Computed values

* MgHg2Be2S5 (space group No. 44): PBEsol CBM effective mass 0.18 mₑ
* CuInGa4Se8 (space group No. 111): SG4 formation energy -0.49 eV per atom
* Cr8Al3B (space group P422), on the lattice of W8Al3B: HSE06 calculated band gap 0.00 eV
* In4P3As (space group No. 156): MS0 harmonic average of the effective mass of holes over crystal directions 0.146 mₑ
* antifluorite Mg2Ge: r2SCAN formation energy -0.35 eV per atom [measured: formation enthalpy = -0.3979 eV/atom (298 K)]
* Hf4RhIn (space group No. 123), (001) biaxial strain, ε = +1.2%: LDA density of states within about 0.2 eV of the Fermi energy 0.691 states/eV per atom
* La2PtCu (space group Amm2), -2.4% biaxial strain in the (100) plane: r2SCAN maximum distance from Cu to its first-shell neighbors 3.127 Å, strain perpendicular to the (100) plane 3.156 %
* Ta2Ru (space group No. 139): revTPSS formation energy -0.28 eV per atom
* YScInN3 (space group No. 44): PBEsol lowest optical-branch frequency at the BZ center (negative for an imaginary mode) 118.9 cm-1, relative permittivity ε_r (electronic contribution, averaged over directions) 9.545, orientationally averaged refractive index in the long-wavelength limit 3.089
* VMo3N4 (space group No. 187): rev-vdW-DF2 formation energy -0.84 eV per atom
* MgCd2ZnO4 (space group No. 8): r2SCAN calculated band gap 0.86 eV
* RbKCaSnO4 (space group No. 10): mBEEF enthalpy of mixing ΔH_mix from the P2/m end members K2CaSnO4 and Rb2CaSnO4 -13.08 meV/atom
* 2H-InCuO2 (space group P63/mmc): PBEsol density 6.380 g/cc, nearest-neighbor distance averaged over all atoms 1.915 Å, unit-cell parameter a 3.310 Å, unit-cell parameter c 11.54 Å, In–neighbour distance averaged over the 6 closest atoms 2.185 Å
* SbAsSSe2 (space group No. 12): rev-vdW-DF2 formation energy -0.22 eV per atom
* GaAlSSe2 (space group No. 9): r2SCAN cell volume per atom 24.3 Å^3/atom
* Ag3AsSe4 (space group No. 215): SevenNet-l3i5 (machine-learned potential) formation energy -0.07 eV per atom
* RuPt (space group No. 187): PBEsol calculated band gap 0.00 eV
* Ba2CuAu (space group No. 194), under uniaxial strain of +1.5% in the [1-100] direction: HSE06 cell volume per atom 39.5 Å^3/atom
* V3WSi2C2 (space group No. 156), in the V3WAl2C2 lattice: PBEsol calculated band gap 0.00 eV
* MnFeB2 (space group No. 44): OFR2 formation energy -0.23 eV per atom
* LiInS2 (space group No. 115): LDA bulk modulus B 46 GPa
* LuScS2Cl2 (space group No. 25): r2SCAN+D3(BJ) cell volume per atom 24.1 Å^3/atom
* Au3InSnBi (space group No. 146), applied [11-20]–[1-100] shear of +1.8%: HISS+SOC calculated band gap 0.00 eV
* Li3BiS4 (space group No. 121): HSE06 formation energy -0.81 eV per atom
* MoAs2 (space group No. 12): r2SCAN cell volume per atom 17.0 Å^3/atom [measured: MoAs2 (C2): volume = 16.77 Å³/atom (diffraction)]
* Ga5N4Sb (space group R3m): r2SCAN+SOC (remark: doubtful) density of states within about 0.2 eV of the Fermi energy 0.122 states/eV per atom
* RbSnH2 (space group No. 5), in the RbGeH2 lattice: PBEsol lowest optical-branch frequency at the BZ center (negative for an imaginary mode) 46.60 cm-1, relative permittivity ε_r (electronic contribution, averaged over directions) 4.487, orientationally averaged refractive index in the long-wavelength limit 2.118
* L10 NiFe (space group P4/mmm), +2.4% shear strain between [001] and [100]: HISS (remark: doubtful: it relaxed to a cell whose proportions differ from the given one's by over 8%) lowest optical-branch frequency at the BZ center (negative for an imaginary mode) 240.5 cm-1
* L12 CrNi3, under uniaxial strain of +1% in the [001] direction: MEAM (force field) (remark: without LO-TO splitting) ω_max(Γ) 276 cm-1
* Mg3ZnO2S2 (space group No. 5): HISS CBM effective mass 0.29 mₑ
* rock-salt BaO (space group No. 225), (001) biaxial strain, ε = +2.4%: HSE06 calculated band gap 3.12 eV [measured: unstrained BaO (Fm-3m): band gap = 3.95 eV]
* V4W (space group No. 87): PBEsol bulk modulus B 219 GPa